[vdW-DF2] NiAs-type BaO, (10-10) biaxial strain, ε = +2% (remark: without LO-TO splitting): ω_max(Γ) = 395 cm⁻¹ [experiment: unstrained BaO (Fm-3m): highest zone-centre phonon 146 cm⁻¹ (infrared TO mode)]